Computed values

crystal	space group	system	theory	remark	work function [eV]	measured
Hf4ZnGa	P4/mcc, no. 124	(1 0 1) face, 4.0 Å thick	HSE03	-	3.79	-
BaPdAs	-	thin film exposing the (11-20) face, ~9 Å thick, outermost Pd replaced by Pt	vdW-DF2	-	3.70	-
SrMnSb2	P4/nmm, no. 129	(1 0 0) face, 8.7 Å thick	r²SCAN	not the ground state; doubtful	3.53	-
Ta8Nb3	C2/m, no. 12	(1 1 0) face, 8.9 Å thick	r²SCAN	-	4.10	-
PdSe2	Pa-3	(010) surface, 6.0 Å film	GGA-PBEsol	doubtful	5.06	PdSe2 (puckered pentagonal layered, Pbca): work function 4.88 eV (film, 20 layers, Kelvin probe force microscopy)
Ni2CuSb	-	thin film exposing the (110) face, ~10 Å thick	MS-PBEl	-	4.56	-
Mg2Y3Sc	P4/mmm, no. 123	(1 0 1) face, 3.5 Å thick	GGA-PBEsol	-	3.18	-
NiAs-type NiPo	-	(10-10) face, 7.2 Å thick	HSE	doubtful	4.22	-
ScHf2Si2	P4/mbm, no. 127	(1 0 0) face, 7.0 Å thick	r²SCAN	-	3.66	-
Fe5Rh	-	(100) film, about 13 Å thick	GGA-PBEsol	-	4.03	-
ZrRu2Si2	-	thin film exposing the (100) face, thickness ≈ 8 Å, indices referred to the ordered cell, Co substituted for the outermost Ru	r²SCAN	-	4.59	-
Rh6Zn5B	Immm, no. 71	(0 0 1) face, 18.4 Å thick	HSE	-	4.65	-